According to DFT-PBEsol, Sc8AsPBi6 (space group Immm) (-0.5% biaxial strain in the (100) plane) has a calculated energy band gap of 0.00 eV.
At the r2SCAN+D3(BJ) level, NbSe2 (space group Pa-3) shows a calculated energy band gap of 0.00 eV. As measured, NbSe2 (trigonal prismatic polymorph) has a band gap of 0 eV (a metal, no gap).
At the DFT-PBEsol level, Sc₃Rh₄Zn (space group R3̄m) shows a calculated energy band gap of 0.00 eV.
At the DFT-HSE06 level, Ru₂CoPt₄Ti (space group P4/mmm) (remark: not the ground state) shows a calculated energy band gap of 0.00 eV.
According to DFT-PBEsol, BaLi₄Sb₂ (space group R3̄m) (under +6.75% shear between [0001] and [112̄0]) has a calculated energy band gap of 0.30 eV.
At the DFT (LDA) level, NaInSb (space group P1) shows a calculated energy band gap of 0.00 eV.
At the evGW@r2SCAN level, K₃Tl₂Br₅ (space group I4/mmm) shows a calculated energy band gap of 4.92 eV.
According to HSE03, NbW₂Pt₂Al₄ (space group C222) (under an applied pressure of 4 GPa) has a calculated energy band gap of 0.00 eV.
At the DFT-r2SCAN level, NbTe₄ (space group P4/mcc) ((100)-plane biaxial strain: -1.5%) shows a calculated energy band gap of 0.00 eV. Experiment gives unstrained NbTe4 (P4/mcc) a band gap of 0 eV (metallic, no gap).
According to DFT-PBEsol, chalcopyrite MgGeP₂ (under an applied pressure of 1.5 GPa) has a calculated energy band gap of 1.23 eV. Measurements on MgGeP2 (sphalerite, F-43m) at ambient pressure find a band gap of 2.0 eV.
At the DFT-PBEsol level, Mg₂Cd₂ZnO₅ (space group Cm) shows a calculated energy band gap of 0.83 eV.
According to DFT (LDA), ordered Mg₀.₇₅Zn₀.₂₅O (space group Pmmm) has a calculated energy band gap of 3.22 eV.
At the DFT-HSE06 level, KBeP (space group P6₃/mmc) shows a calculated energy band gap of 1.85 eV.
According to DFT-HSE06, Zn₄NiMnGa₂ (space group P4/mmm) (remark: not the ground state) has a calculated energy band gap of 0.00 eV.
According to DFT-PBEsol, InAl₃AsPSb₂ (space group I2₁2₁2₁) has a calculated energy band gap of 0.94 eV.
According to DFT-HSE06, Ag3PS4 (space group Pmn21) (+6.75% shear strain between [001] and [010]) has a calculated energy band gap of 2.29 eV. In experiments on unstrained Ag3PS4 (Pmn21), the optical gap is 2.43 eV (at room temperature, by diffuse reflectance).
At the WC level, bcc Ar (space group Im3̄m) shows a calculated energy band gap of 8.77 eV. When Ar (fcc, Fm-3m) is measured, the band gap is 14.15 eV.
At the DFT-HSE06 level, Rb₄TeSSe₄ (space group Cm) ((100) in-plane biaxial strain of +2.4%, no out-of-plane cell relaxation) shows a calculated energy band gap of 1.79 eV.
At the DFT-HSE06 level, Pd₂TeSeS₂ (space group P1) (P1 ordering, 56% unlike pairs) shows a calculated energy band gap of 1.05 eV.
At the HISS+SOC level, WAs (space group I41md) (on the lattice of WP) shows a calculated energy band gap of 0.00 eV.
According to HSE06@PBE, a two-dimensional (2D) nanosheet of SnS₂ has a calculated energy band gap of 2.44 eV.
At the PBEsol+U+SOC level, Ca₂NiN₂ (space group I4/mmm) (under +3.6% shear between [001] and [110]) shows a calculated energy band gap of 1.12 eV.
According to DFT-HSE06, Sr₃Sb₂O₈ (space group R3̄m) has a calculated energy band gap of 4.45 eV.
According to DSH, MgAl₂O₄ spinel has a calculated energy band gap of 9.03 eV.